Lattice constant c: theory against experiment

tetragonal Sr2ZnMoO6
- calculated, r²SCAN: 8.019 Å
- calculated, HSE06: 8.003 Å
- calculated, PBEsol: 8.012 Å
- measured: 7.986 Å (diffraction)

scheelite-type YAsO4 (I41/a)
- calculated, PBEsol: 11.14 Å
- calculated, r²SCAN: 11.21 Å
- calculated, HSE06: 11.21 Å
- measured: 11.207 Å (single crystal, single-crystal X-ray diffraction)

BCl (P42/nmc)
- calculated, HSE06+D3: 5.57 Å
- measured: 5.45 Å (diffraction)

α-La
- calculated, PBE0: 12.31 Å
- calculated, r²SCAN: 12.04 Å
- calculated, HSEsol: 12.05 Å
- calculated, LDA: 11.51 Å
- calculated, HSE06: 12.27 Å
- calculated, r2SCAN+D3: 11.88 Å
- calculated, vdW-DF3-opt2: 11.81 Å
- calculated, PBE: 12.08 Å
- measured: 12.16 Å (α hcp)

Ba3MnNb2O9 (P-3m1)
- calculated, PBE+U: 7.247 Å
- calculated, r²SCAN: 7.16 Å
- measured: 7.144 Å (diffraction)
- measured: 7.133 Å (1.5 K, neutron powder diffraction)

BaCu4As2 (R-3m)
- calculated, PBEsol: 24.43 Å
- calculated, r²SCAN: 24.72 Å
- measured: 24.475 Å (diffraction)

hexagonal YSF
- calculated, HSE06: 16.75 Å
- measured: 16.51 Å (hexagonal β, powder, X-ray diffraction)
- measured: 16.67 Å (diffraction)
- measured: 16.693 Å (diffraction)

Sr2CuO2Br (R-3m)
- calculated, PBEsol: 28.15 Å
- calculated, HSE06: 28.67 Å
- calculated, LDA: 27.65 Å
- calculated, r²SCAN: 28.32 Å
- measured: 28.511 Å (diffraction)